DFT results

| crystal | symmetry | system | functional | remark | result | expt. |
|---|---|---|---|---|---|---|
| orthorhombic NiSe₂ | - | - | LDA | - | DOS within ~0.2 eV of E_F 0.594 states/eV per atom | - |
| Ta₂NbWRu₂ | #65 | under 5 GPa pressure | r2SCAN+SOC | - | DOS within ~0.2 eV of E_F 0.618 states/eV per atom | - |
| CrC | #225 | - | r2SCAN+SOC | - | DOS within ~0.2 eV of E_F 0.485 states/eV per atom; maximum local spin moment 2.184 μ_B; largest single-atom μ_orb (magnitude) 0.022 μ_B | - |
| Cu₂SnSiS₄ | #121 | at the lattice parameters of Cu₂CoSiS₄ | rMS-RPBEl | - | DOS within ~0.2 eV of E_F 0.100 states/eV per atom | - |
| Ba₂In₃Sn | #8 | - | PBEsol | doubtful: this method may have relaxed the cell to another structure than the given one | DOS within ~0.2 eV of E_F 0.507 states/eV per atom; free-carrier plasma energy averaged over all directions 2.529 eV; direction-averaged ρλ 32.63 10⁻¹⁶ Ω m² | - |
| HfZrB₄ | #191 | - | HSE06 | - | DOS within ~0.2 eV of E_F 0.080 states/eV per atom; VRH shear modulus G 262.5 GPa; aggregate Young's modulus Y (VRH) 587.4 GPa; single-crystal elastic constant C11 628.7 GPa; single-crystal elastic constant C12 54.89 GPa; single-crystal elastic constant C13 117.8 GPa | HfZrB4 (alloy, P6/mmm): Young's modulus 528.2 GPa (98% dense, micro-indentation) |
| MnRh₂Al₃ | #123 | (110) plane strained biaxially by +3%, remaining dimensions unchanged | r2SCAN+SOC | - | DOS within ~0.2 eV of E_F 0.319 states/eV per atom; maximum local spin moment 3.254 μ_B; largest single-atom μ_orb (magnitude) 0.002 μ_B | - |
| Ba₃PtN | #221 | - | HISS | - | DOS within ~0.2 eV of E_F 0.420 states/eV per atom | - |
| CdO | Fm-3m | - | PBEsol | - | DOS within ~0.2 eV of E_F 0.244 states/eV per atom; ⟨v_F⟩ 2.312 10⁵ m/s; VRH shear modulus G 48.25 GPa; aggregate Young's modulus Y (VRH) 130.4 GPa; single-crystal elastic constant C11 214.2 GPa; single-crystal elastic constant C12 111.4 GPa | - |
| PdNiSn₄ | #166 | at the lattice parameters of CoNiSn₄ | BEEF-vdW | - | DOS within ~0.2 eV of E_F 0.388 states/eV per atom | - |
| HfPtNiZn | #216 | - | SOGGA | - | DOS within ~0.2 eV of E_F 0.559 states/eV per atom; ⟨v_F⟩ 5.249 10⁵ m/s | - |
| In3N2 | R-3m | - | LDA (VWN) | - | DOS within ~0.2 eV of E_F 0.142 states/eV per atom | - |
| YCu₃B₂ | #191 | - | HSE06 | - | DOS within ~0.2 eV of E_F 0.343 states/eV per atom | - |
| Ca3GaO | Pm-3m | -0.8% biaxial strain in the (001) plane | TM | - | DOS within ~0.2 eV of E_F 0.688 states/eV per atom | - |
| β1-Cu3Al | Fm-3m | +1.5% uniaxial strain along [111] | r2SCAN+D3(BJ) | - | DOS within ~0.2 eV of E_F 0.253 states/eV per atom; ⟨v_F⟩ 12.23 10⁵ m/s; E_strained − E_unstrained 2.362 meV atom⁻¹; uniaxial stress (+ tensile, − compressive) 4.308 GPa | - |
| HfMoSi₂C₄ | #156 | (0001) plane strained biaxially by +2%, remaining dimensions unchanged | SOGGA11 | doubtful: the average over energy may be far from the value at the Fermi level itself, and can even change the other way | DOS within ~0.2 eV of E_F 0.329 states/eV per atom | - |
| VIr₂Zn | #123 | biaxially strained by -2% in the (001) plane | HSE06 | - | DOS within ~0.2 eV of E_F 0.529 states/eV per atom; ⟨v_F⟩ 6.293 10⁵ m/s; E_strained − E_unstrained 10.44 meV atom⁻¹; mean in-plane stress (negative in compression) -6.602 GPa | - |
| AgSeF₆ | #225 | - | LDA+SOC | - | DOS within ~0.2 eV of E_F 0.152 states/eV per atom | - |
| IrPt | #123 | - | N12 | - | DOS within ~0.2 eV of E_F 1.473 states/eV per atom; free-carrier plasma energy averaged over all directions 8.526 eV; Drude ħω_p (ab-plane component) 8.330 eV; ω_p ∥ c 8.905 eV; direction-averaged ρλ 3.898 10⁻¹⁶ Ω m²; product of resistivity and electron mean free path in the ab plane 4.131 10⁻¹⁶ Ω m² | - |
| HfTi2O | Cmmm | - | r2SCAN | - | DOS within ~0.2 eV of E_F 0.472 states/eV per atom; ⟨v_F⟩ 3.641 10⁵ m/s | - |
| Ti₂Zn₃Ga | #25 | at the lattice parameters of Zr₂Zn₃Ga | BLYP | - | DOS within ~0.2 eV of E_F 0.818 states/eV per atom | - |
| CaRh₄P₃ | #123 | - | SOGGA | - | DOS within ~0.2 eV of E_F 0.337 states/eV per atom | - |
| TiSn | #139 | - | LDA | - | DOS within ~0.2 eV of E_F 0.988 states/eV per atom; ⟨v_F⟩ 3.094 10⁵ m/s | - |
| TaZn₂Sb | #119 | - | PBEsol | - | DOS within ~0.2 eV of E_F 0.182 states/eV per atom; ⟨v_F⟩ 3.727 10⁵ m/s; VRH shear modulus G 72.98 GPa; aggregate Young's modulus Y (VRH) 184.8 GPa; single-crystal elastic constant C11 205.5 GPa; single-crystal elastic constant C12 108.9 GPa | - |